Calculated properties

With r²SCAN, we obtain for tetragonal CuYAs2 (space group #129) a lattice constant a of 3.887 Å, a lattice constant c of 9.921 Å, a density of 6.698 g/cm³, a mean distance to the nearest neighbour of 2.670 Å and a shortest distance between two atoms of 2.491 Å. In the lab, it shows a = 3.888, c = 9.881 Å (293 K, diffraction).

With PBEsol, we obtain for tetragonal BiHfSrSb5 (space group #123) a density of 8.432 g/cm³, a mean distance to the nearest neighbour of 3.213 Å, a lattice constant a of 5.131 Å, a lattice constant c of 8.109 Å, a mean distance from Bi to its 8 nearest neighbours of 3.153 Å and a mean distance from Sb to its 8 nearest neighbours of 3.297 Å.

Calculations on a chlorine-for-selenium substitution (Cl(Se)) (site 5 of 5) in trigonal LaBi2CuSe5 (space group #156) (1 in 20) with HSEsol yield a theoretical gap between filled and empty levels of 0.000 eV.

Calculations on an oxygen-for-nitrogen substitution (O(N)) (site 4 of 4) in monoclinic ZnMgSi2N4 (space group #7) (1 in 16) with revPBE+D3(BJ) yield a theoretical widest gap near the Fermi level of 3.083 eV and a theoretical gap between filled and empty levels of 0.000 eV.

With PBE+D3(BJ), we obtain for monoclinic YCBr (space group #12) a density of states within about 0.2 eV of the Fermi level of 0.276 states/eV per atom.

With PBE, we obtain for tetragonal AlIn2As3 (space group #119) a lattice constant a of 4.261 Å and a lattice constant c of 18.11 Å.

With PBE, we obtain for a neutral tungsten monovacancy (V(W)) in a sheet of WS2 (under +1.2% of biaxial strain in its plane, 36-atom cell) an electron affinity of 5.37 eV.

With PBEsol, we obtain for a (001) surface slab of LiF (about 10 Å thick, with Na for the outermost Li) an ionization energy of 6.34 eV.

With LDA, we obtain for the (100) orthorhombic AlMgB4 surface (space group #71) (7.6 Å film) a work function of 4.96 eV.

Calculations on a zinc-for-lithium substitution (Zn(Li)) (site 2 of 2) in rhombohedral CdLi2SiGe2 (space group #160) (1 in 8) with optB88-vdW (remark: doubtful: it includes the strain energy of another functional's geometry) yield a substitution energy of 1.28 eV.

With optB88-vdW, we obtain for a sheet of MoReS2Se2 (space group Cm) (1 layer) (remark: doubtful) a work function of 4.84 eV.

With LDA, we obtain for monoclinic GeSiN2O (space group #8) an electron effective mass of 0.47 electron masses.

With PBE, we obtain for the (010) surface of InTe (space group C2/m) (8.9 Å film) (remark: doubtful: it includes the strain energy of another functional's geometry) a surface energy of 0.04 J/m².

With PBEsol, we obtain for trigonal In3NPSb (space group #156) a volume of 24.4 Å³ per atom.

With PBEsol, we obtain for the (110) cubic ZnCoRuGe surface (space group #216) (8.2 Å film) a surface energy of 1.83 J/m².

Calculations on rhombohedral ZnGeBr6 (space group #146) with PET-MAD-S 1.6+D3(BJ) (machine-learned potential) yield a shear modulus (Hill average) of 10.20 GPa, a Young's modulus (Hill average) of 25.94 GPa, an elastic constant C11 of 51.90 GPa, an elastic constant C12 of 20.63 GPa, an elastic constant C13 of 3.67 GPa and an elastic constant C33 of 26.68 GPa.

Calculations on a neutral Hf vacancy (next to 6 Te) in Hf2SeTe3 (space group P3m1) (24-atom cell) with LDA yield a density of states within about 0.4 eV of the Fermi level of 0.494 states/eV per atom.

Calculations on trigonal Sn3S2Se4 (space group #156) with PBE+D3(BJ) yield an elastic constant C13 of 16.55 GPa, an elastic constant C33 of 31.63 GPa and an elastic constant C44 of 11.21 GPa.

Calculations on Si substituting for As in B6As (space group R-3m) (1 in 4) with PBEsol yield a substitution energy of 1.58 eV.

Calculations on the (001) FeB-type HfSi surface (space group #62) (15.6 Å film) with PW91 (remark: doubtful: it includes the strain energy of another functional's geometry) yield a surface energy of 2.30 J/m².

Calculations on the (010) monoclinic Sn2PbBaS4 surface (space group #12) (4.2 Å film) with PBEsol yield a theoretical band gap of 1.94 eV.

Calculations on an arsenic-for-oxygen substitution (As(O)) (next to 2 Hf) in tetragonal ZrHfBa2O6 (space group #123) (1 in 18) with RPBE (remark: doubtful) yield a net spin moment of the cell of 0.500 μB and a largest spin moment on one atom of 0.314 μB.

With PBEsol, we obtain for the (100) orthorhombic PbMg surface (space group #51) (10.7 Å film) a work function of 3.79 eV.

With r²SCAN, we obtain for tetragonal Bi2Pt2ScY (space group #115) a highest zone-centre vibration of the computed cell of 212.3 cm⁻¹ and an energy of mixing from YPtBi and ScPtBi in the F-43m structure of 9.552 meV/atom.

Calculations on the (110) tetragonal ordered Mg0.5Zn0.5O surface (space group #123) (8.4 Å film) with PBEsol yield an ionization energy of 4.45 eV.

With LDA, we obtain for orthorhombic ordered BaSn2.5Ge0.5 (space group #38) a density of states within about 0.4 eV of the Fermi level of 0.443 states/eV per atom and an energy of mixing from BaSn3 and BaGe3 in the P63/mmc structure of 20.06 meV/atom.

With PBE, we obtain for the (010) monoclinic Ga2S3 surface (space group #9) (9.8 Å film) a surface energy of 0.41 J/m².

Calculations on a nanosheet of monoclinic WTeS (space group #12) (1 layer) with vdW-DF2 yield a hole mass (harmonic mean over directions) of 2.468 m_e.

With HSE06@PBE, we obtain for the (100) tetragonal SnCO4 surface (space group #82) (7.3 Å film) a theoretical smallest direct gap of 4.277 eV.

Calculations on rhombohedral Pb3SiGe2Cl18 (space group #155) with LDA (remark: doubtful: it includes the strain energy of another functional's geometry) yield an energy of mixing from PbGeCl6 and PbSiCl6 in the P312 structure of 0.020 meV/atom.

With PBE, we obtain for orthorhombic ReMo2WSe8 (space group #25) (remark: doubtful: it includes the strain energy of another functional's geometry) a formation energy of -0.49 eV per atom.

With PBEsol, we obtain for a neutral S-on-Se antisite in Mg2Zn3S4Se (space group R3m) (40-atom cell) a mean outward shift of the defect site's first shell of neighbours of -0.086 Å and a largest shift of a host atom of 0.107 Å.